DFT results

In the lab, YGa2 (P6/mmm) shows a formation enthalpy of -0.706 eV per atom (give or take 0.024, by direct synthesis calorimetry). Within optB88-vdW, YGa2 [No. 191] (remark: doubtful: it includes the strain energy of another functional's geometry) is found to have an E_form of -0.67 eV per atom.

In the lab, HfSiO4 (hafnon (zircon structure), I41/amd) shows a formation enthalpy of -2050.6 kJ/mol (298 K, drop solution calorimetry). Within DFT-LDA, HfSiO4 [Cmmm] (remark: doubtful: it includes the strain energy of another functional's geometry) is found to have an E_form of -3.36 eV per atom.

Experimentally, Al2Cu (I4/mcm) has a formation enthalpy of -9.75 kcal/mol, or -0.141 eV/atom (298 K). θ-Al2Cu [No. 140] was studied in rVV10 (remark: doubtful: it includes the strain energy of another functional's geometry), where its E_form equals -0.13 eV per atom.

When MgV2O6 (C2/m) is measured, the formation enthalpy is -2208.3 kJ/mol (298 K). Within DFT (PBEsol), MgV2O6 [No. 38] is found to have an E_form of -2.47 eV per atom.

TlBiSeTe [R3m] was studied in PET-MAD-S 1.6 (machine-learned potential), where its E_form equals -0.45 eV per atom.

Li3Ga2AlSO5 [P1] was studied in PBE+D3(BJ) (remark: doubtful: it includes the strain energy of another functional's geometry), where its E_form equals -2.03 eV per atom.

YNbO4 [No. 13] was studied in DFT (PBE) (remark: doubtful: it includes the strain energy of another functional's geometry), where its E_form equals -3.19 eV per atom.

Within RPBE, Ge5Si [P3m1] (remark: doubtful: it includes the strain energy of another functional's geometry) is found to have an E_form of 0.03 eV per atom.